formula	space group	system	theory	remark	mean atomic volume [A^3/atom]	lab value
ordered In0.25Ga0.75P0.25As0.75	No. 156	-	PET-OMAD-S (machine-learned potential)	-	23.4	-
Pb6S3Se2Te	No. 156	-	DFT (r2SCAN)	-	35.6	-
Cu5InTe	No. 123	-	OFR2	-	15.6	-
Na4H4TeS3	P1	-	DFT (r2SCAN)	-	18.3	-
K2NiF4-type Rb2MgF4	No. 139	-	DFT-PBEsol	-	16.1	-
ordered SnSi1.5Ge0.5C2	No. 160	at 6 GPa	OFR2	-	13.9	-
MgGe2	No. 166	-	DFT (r2SCAN)	-	20.8	-
tungsten diphosphide (WP2)	No. 71	-	hybrid DFT (HSE06)	-	14.7	WP2 (Cmc21): volume = 14.64 Å³/atom (diffraction)
Ruddlesden-Popper Ba2ZrO4	-	-	DFT (r2SCAN)	-	16.9	volume = 17.16 Å³/atom (diffraction)
VCrNi8	No. 83	-	SevenNet-0 (machine-learned potential)	-	10.9	-
CdSbCl	No. 11	-	PET-OMAD-S+D3(BJ) (machine-learned potential)	doubtful: this method may have relaxed the cell to another structure than the given one	27.3	-
NbPt2Ag	No. 123	-	PET-OMat-S (machine-learned potential)	-	16.8	-
MgAl2Se4	No. 166	-	PBEsol+D3	-	23.6	-
Zr2WV3	No. 166	-	vdW-DF2	-	18.0	-
ordered Si0.5Ge0.5	No. 186	-	hybrid DFT (HSE06)	-	21.4	-
Ga3SbN2	No. 36	-	PET-OMAD-S (machine-learned potential)	-	15.5	-
N2S3O2	C2/c	at 8 GPa	DFT (LDA)	-	12.3	-
Sn3NO4F3	No. 146	-	HISS	-	18.1	-
Co4Ga3Ge	No. 123	uniaxial strain ε = +1% along [110]	DFT (r2SCAN)	-	11.8	-
NbIrPb	No. 216	-	hybrid DFT (HSE06)	-	20.4	-
La2Ni3Ge	No. 187	(0001)-plane biaxial strain: -1%	HISS+SOC	-	19.8	-
WSeTe	C2/m	-1% biaxial strain in the (100) plane	optPBE-vdW	-	24.9	-
Rb2KIrF6	No. 225	-	DFT-PBEsol	-	17.8	-
Co2NiGe2	R3m	-1.6% uniaxial strain along [11-20]	DFT-PBEsol	-	11.6	-